Simulation summary

Task: estimate the DFT-PBE result for a P dopant on a S site (site 2 of 5) in a sheet of Hf2Zr3S10 (1 in 20).
Answer: energy of substitution 2.7 eV

Task: estimate the SevenNet-l3i5 (machine-learned potential) result for HfSn2GeO8 in P2/m.
Answer: V/N 12 Å³/atom

Q: What does DFT-PBEsol give for Cd2SSe in No. 156?
A: The unit-cell parameter a is 4.215 Å and the cell parameter along the c axis is 6.884 Å.

Q: What does DFT-PBE give for a (010)-oriented surface of Hf4ZrN5 in No. 71 (6.8 Å film)?
A: The surface formation energy is 1.4 J m⁻².

Task: estimate the DFT-PBEsol result for Bh CoPt in P-6m2.
Answer: V/N 13 Å³/atom
Measurements on CoPt (P4/mmm) find a volume of 13.34 Å³/atom (diffraction).

Q: What does DFT-PBEsol give for a (10-10)-oriented surface of Mg5In in No. 189 (4.8 Å film) (remark: doubtful)?
A: The N(E) within ~0.2 eV of EF is 0.662 states/eV per atom.

Q: What does BLYP give for the (100) surface of GaBi in P4/nmm (7.0 Å film)?
A: The WF is 4.0 eV.

Task: estimate the optB86b-vdW result for a slab model of the (100) surface of LaCuAl3 (about 8 Å thick).
Answer: N(E) within ~0.2 eV of EF 0.633 states/eV per atom

Q: What does DFT (LDA) give for a 2D sheet of WMoS3Te in No. 6 (1 layer) (remark: doubtful: it includes the strain energy of another functional's geometry)?
A: The formation energy is -0.8 eV atom⁻¹.

Task: estimate the DFT-PBE result for TaNb2C3 in Immm.
Answer: V/N 11 Å³/atom

Q: What does PBE+rVV10L give for a sheet of PtSSe in P21/m (1 layer) (remark: doubtful: it includes the strain energy of another functional's geometry)?
A: The formation energy is -0.3 eV atom⁻¹.

Q: What does DFT-PBEsol give for SnGe in No. 216?
A: The V/N is 29 Å³/atom.

Task: estimate the HSE03 result for Pb5S4Te in No. 166.
Answer: computed electronic band gap 0.9 eV

Task: estimate the DFT (LDA) result for C40 VSi2 in No. 181 (remark: doubtful: it includes the strain energy of another functional's geometry).
Answer: formation energy -0.6 eV atom⁻¹
Measurements on it find a formation enthalpy of -125.52 kJ/mol (298 K).

Q: What does DFT-PBE give for the (11-20) surface of Ga3Al2NP4 in R3m (3.7 Å film) (remark: doubtful: it includes the strain energy of another functional's geometry)?
A: The surface formation energy is 0.4 J m⁻².

Task: estimate the HSE06@PBE result for a neutral Ge antisite on the Si site (next to 1 Ge and 3 Si) in SiGe in No. 156 (24-atom cell).
Answer: computed largest Eg near the Fermi energy 1.032 eV and computed HOMO-LUMO gap 1.032 eV
In the lab, Si0.5Ge0.5 (alloy, amorphous) shows an optical gap of 1.45 eV (film, hydrogenated a-Si,Ge:H, about 50 at.% Ge, glow discharge, Tauc plot).